{"formula": "wurtzite mercuric selenide", "expt.": "HgSe (F-43m): volume = 28.07 Å³/atom (diffraction)", "xc": "DFT-LDA", "volume [Å³ per atom]": 28.2}
{"formula": "ordered AgGaSe0.5S0.5Te", "sg": "P3m1", "case": "superlattice period 1 + 1", "xc": "PET-OMat-S (machine-learned potential)", "volume [Å³ per atom]": 22.7}
{"formula": "molybdenum (Mo)", "expt.": "volume = 15.58 Å³/atom (diffraction)", "xc": "PET-MAD-S 1.6 (machine-learned potential)", "volume [Å³ per atom]": 15.8}
{"formula": "Co2Ni2CuPd", "sg": "P3m1", "case": "1 + 1 superlattice", "xc": "EAM (force field)", "volume [Å³ per atom]": 12.0}